Simulation summary

Hg2SeS (space group P-4m2), -3.6% biaxial strain in the (100) plane
functional: DFT (PBE)
volume: 28.0 Å³ per atom

galena (lead(II) sulfide) (space group Fm-3m)
functional: PET-MAD-S 1.6 (machine-learned potential)
volume: 26.8 Å³ per atom
observed: volume = 26.15 Å³/atom (diffraction)

CdHgSTe (space group Pmm2)
functional: Stillinger-Weber (force field)
volume: 29.1 Å³ per atom

CoSn2 (space group I4/mcm), +3% biaxial strain in the (001) plane
functional: DFT (PBEsol)
volume: 18.5 Å³ per atom
observed: unstrained CoSn2 (I4/mcm): volume = 18.42 Å³/atom (diffraction)

PdPtGeSi (space group Pm)
functional: DFT (PBE)
volume: 16.0 Å³ per atom

hexagonal GeSb4Te7 (space group P-3m1), -1.6% biaxial strain in the (0001) plane
functional: rVV10
volume: 32.6 Å³ per atom

Mg2GeSnN4 (space group Pc), (001) biaxial strain, ε = -1%
functional: PBE+D3(BJ)
volume: 12.8 Å³ per atom

NbPtS2Se2 (space group C2/m)
functional: rev-vdW-DF2
volume: 21.7 Å³ per atom